Simulation summary

## scandium dioxide (space group C2/m, monoclinic)
HSE06 results
volume: 10.5 Å³/atom

## RbCeSe2 (space group R-3m, rhombohedral)
MS1 results
volume: 34.0 Å³/atom
measured: volume 32.86 Å³/atom (153 K, diffraction)

## Zr3S2Se4 (space group R3, rhombohedral)
rev-vdW-DF2 results
volume: 24.3 Å³/atom

## MgZn3SeSTe2 (space group C2)
SevenNet-l3i5 (machine-learned potential) results
volume: 26.5 Å³/atom

## CuIn2AsSe2 (space group I-4m2, tetragonal)
GGA-PBEsol results
volume: 25.4 Å³/atom

## Ti8Fe6IrRh (space group I4/mmm)
r²SCAN results
remark: doubtful
volume: 13.6 Å³/atom

## LaYCd6 (space group P4/mmm, tetragonal)
SevenNet-0 (machine-learned potential) results
volume: 24.6 Å³/atom

## TiSn2 (space group Fddd)
PET-OMAD-S (machine-learned potential) results
volume: 21.6 Å³/atom